## InGa2AlP4 (Amm2)
PBEsol results
mean atomic volume: 21.4 Å3/atom

## HfNbCrN3 (P3m1)
LAK results
remark: doubtful
density of states within about 0.4 eV of the Fermi energy: 0.147 states/eV per atom

## In2Ga3As3Sb2 (P1), Ge substituting for Sb (next to 1 Ga and 3 In), 1 in 6
HSE06 results
remark: doubtful
total magnetic moment per cell: 0.007 Bohr magnetons
highest spin magnetic moment among all atomic sites: 0.000 Bohr magnetons

## K2TaNbO6 (Imm2)
PBE results
maximum zone-centre phonon frequency ω_max of the modelled cell: 873.0 cm^-1
energy relative to the composition-weighted average of KNbO3 and KTaO3 in their Amm2 forms: 3.147 meV/atom

## MoSeTe (P-6m2), Cr substitutional on Mo (Cr_Mo) (next to 6 Se), 1 in 8
rev-vdW-DF2 results
remark: doubtful
length of lattice vector a: 3.408 angstrom
lattice parameter c: 13.49 angstrom
average distance from the impurity site to the 6 nearest atoms: 2.492 angstrom
lattice volume change on a per-atom basis: -0.831 %

## MoAlB MAB phase (Cmcm), neutral Mo vacancy (V_Mo), 30-atom cell
LDA results
density of states within about 0.4 eV of the Fermi energy: 0.290 states/eV per atom

## Al4TeSSe2 (P3m1)
PBE+D3(BJ) results
bulk modulus B_0: 31 GPa

## Ba4TiFeTa2O12 (I4/mmm)
HSE06 results
highest spin magnetic moment among all atomic sites: 3.742 Bohr magnetons

## SrCd (Pm-3m), Ca substituting for Sr, 1 in 16
r2SCAN results
substitution energy: 0.02 eV

## Al5As2Sb3 (1 0 0) (I-4m2), 4.2 Å film
PBEsol results
average nearest-neighbor distance: 2.505 angstrom
film thickness (nucleus to nucleus): 3.506 angstrom
shortest interatomic distance d_min: 2.391 angstrom

## Mg5AgAuZn5 (Pm)
PBEsol results
mean bond length at the Ag site for 12-fold coordination: 2.848 angstrom
mean bond length at the Au site for 12-fold coordination: 2.840 angstrom

## beta-Si3N4 (P63/m)
PBEsol+D3(BJ) results
computed lowest direct bandgap: 4.243 eV
experimental value: Si3N4 (Fd-3m): band gap 5.05 eV

## Ca3GeO (Imma)
SevenNet-0+D3(BJ) (machine-learned potential) results
mean atomic volume: 20.5 Å3/atom
experimental value: Ca3GeO (Pm-3m): volume 21.14 Å³/atom (diffraction)

## Cu2ZnSiSe4 (I-4), Al substitutional on Zn (Al_Zn), 1 in 4
r2SCAN+D3(BJ)-ATM results
substitution energy: 1.12 eV

## γ-LiAlO2 (0 0 1), 6.3 Å film
revPBE+D3(BJ) results
electron affinity: 2.28 eV

## tetragonal YOCl (P4/nmm), Zr substitutional on Y (Zr_Y), 1 in 8
PBEsol results
total magnetic moment per cell: 1 Bohr magnetons
highest spin magnetic moment among all atomic sites: 0.959 Bohr magnetons

## In3GaSe4 (P21/m), sheet, 2 layers
LDA results
electron affinity: 4.66 eV

## TaTe2 (R-3m)
PBE+D3(BJ) results
length of lattice vector a: 3.615 angstrom
lattice parameter c: 20.56 angstrom
density ρ: 9.336 g/cc
average nearest-neighbor distance: 2.789 angstrom
avg. interlayer spacing: 6.853 angstrom
experimental value: density 9.4 g/cm³ (rhombohedral)

## wurtzite CdS, Te substitutional on S (Te_S), 1 in 24
HSE06@PBE results
computed largest E_g near the Fermi energy: 2.063 eV
computed HOMO-LUMO energy gap ΔE_HL: 2.063 eV
experimental value: undoped CdS (P63mc): band gap 2.45 eV (298 K)

## Li2ZrN2 (10-11) (P-3m1), 7.5 Å film
PBEsol results
VBM depth below vacuum: 3.39 eV

## Ga2TeSe (R3m), As substitutional on Se (As_Se), under -0.5% of biaxial strain in the (0001) plane (on the ordered crystal's own axes), 25% As
PBE+D3(BJ) results
length of lattice vector a: 3.919 angstrom
lattice parameter c: 23.64 angstrom
average distance from the impurity site to the 3 nearest atoms: 2.455 angstrom
lattice volume change on a per-atom basis: -3.065 %

## MoSiC2 (11-20) (R3m), 4.7 Å film
PBEsol results
remark: doubtful: it includes the strain energy of another functional's geometry
surface energy σ: 2.16 J m-2

## LiMg4B3N6 (Im-3m)
LDA results
remark: doubtful: it includes the strain energy of another functional's geometry
E_f: -0.95 eV per atom

## Zn2PI, neutral I vacancy (V_I) in a sheet, 36-atom cell
PBE results
work function: 4.71 eV